We ran r2SCAN on Zr<sub>2</sub>GeSiO<sub>8</sub> (Pm, no. 6) and found that its computed band gap is 2.97 eV.
When a 2D slab of GaSe (180°-twisted bilayer with Se in the hollow position) is calculated with HSE06, the computed band gap is 2.46 eV.
When a 2D slab of Bi<sub>2</sub>SeTe<sub>2</sub> (parallel bilayer, Te-on-Se stacking) is calculated with r2SCAN (remark: doubtful), the ionization energy is 5.99 eV.
When WAlB MAB phase is calculated with r2SCAN, the computed band gap is 0.00 eV.
We ran PBE on CuRh (R-3m, no. 166) ((1+1) SL) (remark: doubtful) and found that its density of states within about 0.4 eV of the Fermi level is 1.197 states/eV per atom.
When Ruddlesden–Popper Li<sub>2</sub>SrTa<sub>2</sub>O<sub>7</sub> (I4/mmm, no. 139) is calculated with SevenNet-l3i5 (machine-learned potential), the energy of formation is -2.81 eV/atom.
When Ru<sub>2</sub>Ni (P-3m1, no. 164) is calculated with PET-OMat-S (machine-learned potential), the energy of formation is 0.15 eV/atom.
We ran PBEsol on Ca<sub>2</sub>TeSe (P4/nmm, no. 129) ((4+4) SL) and found that its volume is 28.4 Å³/atom.
We ran PBE on TaNbMo<sub>2</sub>As<sub>4</sub> (Pm, no. 6) ((1+1) SL) and found that its mean distance from Nb to its 6 nearest neighbours is 2.675 Å and its mean distance from Ta to its 6 nearest neighbours is 2.674 Å.
We ran PBEsol on CsRbCu<sub>2</sub>S<sub>4</sub> (C2/m, no. 12) ((2+2) SL) and found that its volume is 32.7 Å³/atom.
We ran optB86b-vdW on a 2D slab of MoTe<sub>2</sub> (180°-twisted bilayer with Te in the hollow position) and found that its electron affinity is 3.99 eV.
We ran HSE06 on BaSrZr2O6 (P4/mmm) (1 + 1 superlattice) and found that its computed band gap is 4.72 eV.
When a sheet of MoSeTe is calculated with SevenNet-l3i5+D3(BJ) (machine-learned potential), the energy of formation is -0.35 eV/atom.
When PdPtGeSi (Pm, no. 6) ((1+1) SL) is calculated with MACE-MPA-0 (machine-learned potential), the energy of formation is -0.54 eV/atom.
When ScGaAlN<sub>3</sub> (I4mm, no. 107) is calculated with PBEsol, the energy of formation is -1.14 eV/atom.
When Sr2SeSO6 (P-1) (2 + 2 superlattice) is calculated with PBE, the computed band gap is 3.57 eV.
We ran PBEsol on Pb5SnSe6 (C2/m) and found that its energy of formation is -0.52 eV/atom.
We ran PBEsol on AgTaO<sub>3</sub> (R-3c, no. 167) and found that its volume is 12.0 Å³/atom. Measurements on AgTaO3 (R3c) find a volume of 12.10 Å³/atom (diffraction).
When W<sub>2</sub>S<sub>3</sub>Se (P3m1, no. 156) is calculated with GLLB-SC, the hole mass (harmonic mean over directions) is 0.695 m_e.
We ran PBEsol on Ag<sub>2</sub>Cu<sub>2</sub>NiPdSn<sub>2</sub> (Pm, no. 6) ((2+2) SL) and found that its mean distance from Ni to its 12 nearest neighbours is 2.767 Å and its mean distance from Pd to its 12 nearest neighbours is 2.818 Å.
We ran LAK on AgNbO<sub>3</sub> (R-3c, no. 167) and found that its hole mass (harmonic mean over directions) is 1.750 m_e.
We ran SevenNet-0+D3(BJ) (machine-learned potential) on Na2TaNbO6 (Pmm2) (2 + 2 superlattice) and found that its energy of formation is -2.59 eV/atom.
We ran PBEsol on omega-WB<sub>2</sub> and found that its density of states within about 0.4 eV of the Fermi level is 0.264 states/eV per atom.
When a 2D slab of MoSe<sub>2</sub> (180°-twisted bilayer with Se in the hollow position) is calculated with PBE+D3(BJ), the lattice constant a is 3.284 Å, the mean distance to the nearest neighbour is 2.529 Å, the height between the outermost atoms is 9.789 Å and the spacing of the two layers' centres is 6.439 Å.
We ran AM05 on CsCl-type CsBr (Pm-3m) and found that its volume is 41.0 Å³/atom.
We ran GFN1-xTB (tight binding) on Co<sub>2</sub>Ni<sub>2</sub>Si<sub>3</sub>Ge (P1, no. 1) ((2+2) SL) and found that its shear modulus (Hill average) is 51.27 GPa and its Young's modulus (Hill average) is 135.2 GPa.
When Sb (P6/mmm, no. 191) is calculated with PBEsol, the density of states within about 0.4 eV of the Fermi level is 0.552 states/eV per atom.
We ran PBE+D3(BJ) on Mo2S3Se (P3m1) and found that its volume is 17.8 Å³/atom.
When CoNiGeSi (Pmm2, no. 25) is calculated with PBEsol, the computed band gap is 0.00 eV.
When a sheet of TaSTe (two layers, turned 180°, S over Te) is calculated with PBE+D3(BJ), the density of states within about 0.2 eV of the Fermi level is 0.765 states/eV per atom and the binding energy of the two layers is 0.424 J/m².
When Ag<sub>5</sub>CuInSn (Pmm2, no. 25) ((1+1) SL) is calculated with PET-MAD-S 1.6 (machine-learned potential), the bulk modulus is 82 GPa.
We ran PBE+D3(BJ) on a 2D slab of WS<sub>2</sub> (bilayer, one layer rotated by 180°, S directly above W) and found that its ionization energy is 5.27 eV.